DFT results

Hf2NiP2 (P6_3/mmc)
functional: r2SCAN
volume: 15.5 Å³/atom

Hf2NiPt (P2_1/m)
functional: r2SCAN
volume: 17.4 Å³/atom

Na2ThS3 (C2/m)
functional: HSEsol
volume: 23.8 Å³/atom

NiF3 (P312)
functional: r2SCAN
volume: 10.1 Å³/atom

Rb2InAsCl6 (Fm-3m)
functional: r2SCAN+rVV10
volume: 29.9 Å³/atom

spinel MgSc2Se4
functional: r2SCAN+rVV10
volume: 24.6 Å³/atom

CaAuSb (F-43m)
functional: PBE
volume: 26.4 Å³/atom
expt.: CaAuSb (P63/mmc): volume 23.85 Å³/atom (diffraction)

ScAuGa (Pnma)
functional: r2SCAN
volume: 18.3 Å³/atom